Simulation summary

* LiFeF4 (Cmmm), +1.6% [100] uniaxial strain: hybrid DFT (HSE06) average volume per atom 11.2 Å3/atom
* CuO (P42/mmc): hybrid DFT (HSE06) average volume per atom 10.9 Å3/atom; vs experiment: CuO (C2/c): volume 10.11 Å³/atom (diffraction)
* RuRh2Pt (I-4m2), +0.5% [001] uniaxial strain: WC average volume per atom 13.9 Å3/atom
* Zn2SnO4 (I-42m): DFT-PBEsol average volume per atom 14.2 Å3/atom